First-principles data

C (Fd-3m), (111) surface, 16.5 Å film, hydrogen-capped; PBEsol; E_vac − E_VBM 3.5 eV
LaSO(110) surface (#64), 10.9 Å film; PBEsol+D3(BJ); E_vac − E_VBM 3.5 eV
WMoS4, sheet; PBEsol+U; E_vac − E_VBM 5.8 eV
InGa4AlN6 (Cm), (010) surface, 9.8 Å film; PBE0@PBE; E_vac − E_VBM 7.2 eV
ZB gallium monoarsenide(110) surface, 4.1 Å film; PBE; E_vac − E_VBM 5.3 eV [experiment: ionisation energy 5.56 eV (single crystal, (110) face, cleaved surface, photoelectric yield)]
InAl2As3 (Imm2), (010) surface, 6.2 Å film; PBE; E_vac − E_VBM 5.2 eV
KO4Cl, (001) film, about 7 Å thick; RPBE; E_vac − E_VBM 7.3 eV
Al2GaSb2As(100) surface (#44), 10.7 Å film; PBE; E_vac − E_VBM 4.9 eV
LiH (Fm-3m), (001) surface, 16.1 Å film; PBE; E_vac − E_VBM 4.1 eV
GaInO3(0001) surface (#148), 9.3 Å film; PBE+D3; E_vac − E_VBM 6.2 eV
Al2In3P3As2(11-20) surface (#160), 6.2 Å film; PBE; E_vac − E_VBM 5.3 eV
ceria (ceric oxide), (111) facet, 6.3 Å film; r2SCAN; E_vac − E_VBM 6.5 eV [experiment: CeO2 (Fm-3m): ionisation energy 7.7 eV (film, (111) face, photoelectron spectroscopy)]
SnGe (R-3m), (11-20) surface, 6.6 Å film, hydrogen-capped; PBE; E_vac − E_VBM 4.7 eV
AlBN2(010) surface (#8), 6.7 Å film; HSE06@PBE; E_vac − E_VBM 5.8 eV
α-KHF2 (I4/mcm), (100) surface, 10.9 Å film; PBE; E_vac − E_VBM 8.0 eV
Zn2MgTe3(11-20) surface (#156), 4.4 Å film; vdW-DF-cx; E_vac − E_VBM 5.6 eV
ordered SnSe0.25S0.75 (#6), 2D form, 1 layer; PBEsol; E_vac − E_VBM 4.3 eV
rocksalt lithium chloride(110) surface, 7.2 Å film; MS2; E_vac − E_VBM 7.0 eV
TlAgTe(010) surface (#62), 9.9 Å film; PBEsol; E_vac − E_VBM 4.8 eV
PbSiCS (#160), 2D form, 2 layers; revPBE+D3(BJ)+SOC (remark: doubtful); E_vac − E_VBM 4.1 eV
Al2GaIn2P5(11-20) surface (#160), 4.0 Å film; PBE; E_vac − E_VBM 5.6 eV
Nb2MoWSe8, sheet; HSE06; E_vac − E_VBM 5.8 eV
ordered Ge0.5Si0.5O2(100) surface (#65), 9.1 Å film; SCAN; E_vac − E_VBM 8.2 eV
Bi2Ca2Sr2O(100) surface (#44), 4.8 Å film; HSE06; E_vac − E_VBM 2.8 eV